monoclinic Pd2GeSi [P2_1], +1.5% isotropic strain within the (100) plane; DFT-PBEsol; lattice constant a 4.869 Å; lattice constant b 4.776 Å; lattice constant c 5.230 Å; density 8.607 g/cm³; mean distance to the nearest neighbour 2.488 Å; shortest distance from Pd to its first shell of neighbours 2.447 Å
tetragonal lanthanum aluminum oxide [I4/mcm]; SevenNet-0 (machine-learned potential); lowest optical phonon at the zone centre (negative if imaginary) -54.74 cm⁻¹
AgTe [Pnma], -1.2% biaxial strain in the (001) plane; DFT-PBE; lattice constant a 19.86 Å; lattice constant b 8.888 Å; lattice constant c 4.914 Å; density 7.212 g/cm³; mean distance to the nearest neighbour 2.811 Å; shortest distance from Te to its first shell of neighbours 2.792 Å; vs measured: AgTe (Pnma): a = 20.1, b = 8.882, c = 4.614 Å (diffraction, on the paper's own axes); unstrained AgTe (empressite, Pnma): density = 7.58 g/cm³ (from X-ray cell)
tetragonal BaAl4 [I4/mmm]; PBE+D3; density of states within about 0.2 eV of the Fermi level 0.258 states/eV per atom